Calculated properties

With r2SCAN meta-GGA, we obtain for Mo3Rh2Co (P-6m2) (at 8 GPa) a calculated band gap of 0.0 eV.
Calculations on L10 PtV (+1% isotropic strain within the (001) plane) with HSE12s+SOC yield a calculated band gap of 0.0 eV.
With r2SCAN meta-GGA, we obtain for KZnP (P63/mmc) a calculated band gap of 1.3 eV.
Calculations on TiSiC2 (R3m) with GGA-PBEsol yield a calculated band gap of 1.2 eV.
Calculations on ScPO4 (P21/c) with HSE12 yield a calculated band gap of 5.5 eV. Measurements on ScPO4 (I41/amd) find an optical gap of 7.0 eV (single crystal, excitonic).
With HSE06 hybrid DFT, we obtain for tetragonal Al$_2$PtMo$_5$ (No. 115) a calculated band gap of 0.0 eV.
With GGA-PBEsol, we obtain for tetragonal Al$_2$CO (No. 115) (+4.5% isotropic strain within the (001) plane) a calculated band gap of 1.6 eV.
With GW (G0W0@HSE06), we obtain for hexagonal AgLiF$_2$ (No. 194) a calculated band gap of 4.8 eV.
Calculations on rhombohedral AuPtLa$_2$ (No. 160) with GGA-PBEsol yield a calculated band gap of 0.0 eV.
With DFT-LDA, we obtain for monoclinic ordered GaP$_{0.5}$As$_{0.5}$ (No. 12) a calculated band gap of 0.3 eV. When GaP0.5As0.5 (alloy, F-43m) is measured, the band gap is 2.0 eV (300 K).
Calculations on rhombohedral ordered In$_{0.75}$Ga$_{0.25}$N (No. 160) with HISS yield a calculated band gap of 1.5 eV.
With HSE06 hybrid DFT, we obtain for monoclinic Al$_2$Fe$_2$La$_2$C (No. 12) (-0.8% isotropic strain within the (001) plane) a calculated band gap of 0.0 eV.
With TM, we obtain for rhombohedral In$_2$B$_2$P$_3$Sb (No. 160) a calculated band gap of 0.0 eV.
Calculations on wurtz-stannite CdCu$_2$SiSe$_4$ (+3% axial strain along [010] at fixed cross-section) with M08-SO yield a calculated band gap of 3.6 eV.
Calculations on In2AlSbAs2 (Cm) with HSE06 hybrid DFT yield a calculated band gap of 0.7 eV.
Calculations on rhombohedral ScBiSbInO$_6$ (No. 146) (at p = 4 GPa) with r2SCAN meta-GGA yield a calculated band gap of 3.2 eV.
With HSE06 hybrid DFT, we obtain for tetragonal In$_4$AuPtSc$_6$ (No. 139) a calculated band gap of 0.0 eV.
With HSE06 hybrid DFT, we obtain for Ag2InF5 (Immm) a calculated band gap of 2.8 eV.
Calculations on BaHfSiO5 (C2/c) with HSE06 hybrid DFT yield a calculated band gap of 6.0 eV.
Calculations on 4H-SnS$_2$ (+4.5% isotropic strain within the (0001) plane) with GW (G0W0@PBE) yield a calculated band gap of 1.6 eV. In the lab, unstrained SnS2 (4-layer polytype, P63mc) shows a band gap of 2.22 eV (optical absorption).
With HSE06 hybrid DFT, we obtain for tetragonal Ru$_2$YGeSi (No. 107) (+1% isotropic strain within the (001) plane) a calculated band gap of 0.0 eV.
Calculations on monoclinic NaK$_2$N$_9$ (No. 12) with DD-r2SCANH yield a calculated band gap of 7.8 eV.
Calculations on zinc blende SrO (No. 216) with GGA-PBEsol yield a calculated band gap of 2.4 eV. In the lab, SrO (Fm-3m) shows a band gap of 5.77 eV.
Calculations on monoclinic NbYO$_4$ (No. 13) with HISS yield a calculated band gap of 5.9 eV. In the lab, NbYO4 (monoclinic fergusonite, C2/c) shows a band gap of 4.55 eV (powder, UV-vis diffuse reflectance).